{"compound": "rocksalt scandium(II) oxide(3 1 1) slab", "method": "PBEsol", "surface energy [J m-2]": 1.4}
{"compound": "NiMoN₂", "space_group": "P6₃/mmc", "system": "neutral N vacancy", "method": "r²SCAN", "change in net magnetic moment per vacancy [μ_B]": 0.42}
{"compound": "β-niobium subnitride", "method": "r²SCAN", "bulk modulus B0 [GPa]": 271}
{"compound": "Ga₂TeSe", "space_group": "P6₃mc", "system": "start: r²SCAN", "method": "GW (G0W0 from r2SCAN)", "calculated energy gap [eV]": 1.5, "measured": "GaTe0.5Se0.5 (alloy, monoclinic, C2/m): band gap 1.8 eV (nanostructure, photoluminescence)"}